DFT results

Formula, Space group, Case, measured, Theory, Remark, Result
CoNiO2, R-3m, -1.2% biaxial strain in the (0001) plane, -, DFT-PBE, -, ε⊥ (normal to the (0001) plane) 1.335 %
tetragonal PtCu, P4/mmm, +1.5% shear deformation between [100] and [001], -, DFT-r2SCAN, -, theoretical VBM–CBM gap 0.00 eV
hexagonal AlNb3C2, P63/mmc, "biaxial ε∥ = -2%, (0001) plane", -, CHGNet 0.3.0 (machine-learned potential), -, volume 13.4 A^3/atom
1T-PdTe2, -, "biaxial ε∥ = +1.2%, (0001) plane", "unstrained PdTe2 (P-3m1): volume = 23.90 Å³/atom (113 K, diffraction)", CHGNet 0.3.0 (machine-learned potential), -, volume 25.6 A^3/atom
monoclinic CoPt3GeSi3, Pm, "biaxial ε∥ = -1%, (001) plane", -, r2SCAN+rVV10, -, density of electronic states g(E) within roughly 0.2 eV on either side of the Fermi level 0.272 states/eV per atom
tetragonal TiCuRbN2, P-4m2, -1.5% axial strain in the [100] direction, -, DFT-r2SCAN, -, theoretical smallest valence-to-conduction band gap at the same k-point 1.336 eV
VBO3, R-3c, on the lattice of AlBO3, -, DFT-PBEsol, -, average nearest-neighbor distance 1.478 angstrom; V-site bond length averaged over the 6 nearest neighbours 1.941 angstrom
GdN, Fm-3m, -1.5% biaxial strain in the (001) plane, "GdN (Fm-3m): ordered moment = 7 μB (film, 79.4 nm, for Gd, SQUID saturation magnetisation)", DFT-PBEsol, -, density of electronic states g(E) within roughly 0.2 eV on either side of the Fermi level 0.067 states/eV per atom; spin polarisation near the Fermi level 61.73 %; largest local magnetic moment (spin contribution) 6.809 μ_B; strain energy per atom 8.166 meV per atom; mean in-plane normal stress in the tension-positive convention -5.902 GPa
rhombohedral ZnCoO2, R-3m, R-3m starting geometry, -, DFT (LDA), doubtful: it includes the strain energy of another functional's geometry, E_form -1.15 eV per atom
In2AuSb, F-43m, -, -, MACE-MPA-0 (machine-learned potential), -, single-crystal elastic constant C11 55.43 GPa; single-crystal elastic constant C12 56.89 GPa; single-crystal elastic constant C44 -13.13 GPa
rhombohedral ZnGeN2, R3m, -, ZnGeN2 (Pna21): band gap = 3.2 eV, PBEsol0, -, theoretical VBM–CBM gap 1.11 eV
hexagonal HgS, P63mc, -, HgS (F-43m): volume = 25.05 Å³/atom (diffraction), DFT-r2SCAN, -, volume 26.1 A^3/atom